DFT results

r2SCAN+rVV10 predicts that Hf3Ni3Sb4 in I-43d, cubic has a volume per atom of 18 A^3/atom. r²SCAN gives Gd3Ni6Al2 in Im-3m a volume per atom of 16 A^3/atom. Experimentally, it has a volume of 16.43 Å³/atom (diffraction).